First-principles data

Task: estimate the DFT (r2SCAN) result for RaAg$_2$SnS$_4$ (No. 152).
Answer: calculated minimum direct energy gap 1.43 eV

Q: What does hybrid DFT (HSE06) give for Ca$_6$RuO$_8$ (No. 225)?
A: The calculated minimum direct energy gap is 2.15 eV.

Task: estimate the hybrid DFT (HSE06) result for MgCdZnS3 (Cc).
Answer: calculated minimum direct energy gap 3.36 eV

Task: estimate the hybrid DFT (HSE06) result for As$_2$O$_5$ (No. 15).
Answer: calculated minimum direct energy gap 4.01 eV and calculated band gap with SOC 3.99 eV

Q: What does hybrid DFT (HSE06) give for CuBe$_2$AlSe$_4$ (No. 82)?
A: The calculated minimum direct energy gap is 3.02 eV, the crystal density is 4.57 g cm⁻³ and the formation energy with respect to competing phases is 20 meV/atom.

Task: estimate the hybrid DFT (HSE06) result for K$_2$BaSiTe$_4$ (No. 121).
Answer: calculated minimum direct energy gap 1.81 eV and calculated band gap with SOC 1.75 eV

Task: estimate the hybrid DFT (HSE06) result for Rb$_3$K$_3$Sn$_2$O$_3$I$_4$ (No. 164).
Answer: calculated minimum direct energy gap 3.36 eV and calculated band gap with SOC 3.23 eV

Q: What does hybrid DFT (HSE06) give for Mg$_{11}$Ga$_{18}$S$_{36}$ (No. 1)?
A: The calculated minimum direct energy gap is 3.58 eV, the calculated band gap with SOC is 3.52 eV and the formation energy with respect to competing phases is 40 meV/atom.

When MgSe (zinc blende, F-43m) is measured, the band gap is 4.05 eV (300 K).
Q: What does hybrid DFT (HSE06) give for MgSe (No. 194)?
A: The calculated minimum direct energy gap is 2.93 eV and the calculated band gap with SOC is 2.90 eV.

Q: What does DFT (r2SCAN) give for CaMg$_3$ScO$_4$N (No. 160)?
A: The calculated minimum direct energy gap is 3.51 eV.

Q: What does hybrid DFT (HSE06) give for H-type La$_2$Si$_2$O$_7$ (No. 2)?
A: The calculated minimum direct energy gap is 6.86 eV and the calculated band gap with SOC is 6.84 eV.

Task: estimate the hybrid DFT (HSE06) result for AuInO2 (R-3m).
Answer: calculated minimum direct energy gap 2.47 eV and calculated band gap with SOC 0.95 eV

Task: estimate the hybrid DFT (HSE06) result for Rb$_2$Hf$_2$O$_5$ (No. 12).
Answer: calculated minimum direct energy gap 5.14 eV and calculated band gap with SOC 5.13 eV

Q: What does hybrid DFT (HSE06) give for CdInF$_3$ (No. 62)?
A: The calculated minimum direct energy gap is 3.49 eV, the crystal density is 5.36 g cm⁻³ and the formation energy with respect to competing phases is 101 meV/atom.

Task: estimate the hybrid DFT (HSE06) result for Sr2GeO4 (I4/mmm).
Answer: calculated minimum direct energy gap 5.00 eV and calculated band gap with SOC 4.59 eV

Q: What does hybrid DFT (HSE06) give for KCuSc2Se4 (Cmcm)?
A: The calculated minimum direct energy gap is 1.72 eV and the calculated band gap with SOC is 1.39 eV.

Q: What does hybrid DFT (HSE06) give for cesium barium vanadium oxide (CsBaVO4) (Pnma)?
A: The calculated minimum direct energy gap is 5.65 eV.

Q: What does hybrid DFT (HSE06) give for ZnGa$_2$P$_4$H$_4$ (No. 82)?
A: The calculated minimum direct energy gap is 3.20 eV and the crystal density is 3.03 g cm⁻³.

Q: What does r2SCAN+rVV10 give for Mg3Si4H4Br6 (P-3m1)?
A: The calculated minimum direct energy gap is 2.66 eV.

Q: What does r2SCAN+U give for MnFeRhSb2(PO4)6 (R3)?
A: The calculated minimum direct energy gap is 1.73 eV and the calculated band gap with SOC is 1.65 eV.

Task: estimate the hybrid DFT (HSE06) result for Cs$_2$KSiF$_7$ (No. 127).
Answer: calculated minimum direct energy gap 7.65 eV

Task: estimate the hybrid DFT (HSE06) result for Ca2AcPBr4 (P3m1).
Answer: calculated minimum direct energy gap 2.91 eV and calculated band gap with SOC 2.82 eV

Q: What does hybrid DFT (HSE06) give for Zn$_4$PS$_2$I (No. 82)?
A: The calculated minimum direct energy gap is 2.70 eV and the crystal density is 4.43 g cm⁻³.

In the lab, Bi2OS2 (P4/nmm) shows an optical gap of 0.99 eV (from a Tauc plot that assumes a direct transition, at an unstated temperature, by diffuse reflectance, on a powder).
Task: estimate the hybrid DFT (HSE06) result for Bi$_2$OS$_2$ (No. 129).
Answer: calculated minimum direct energy gap 1.28 eV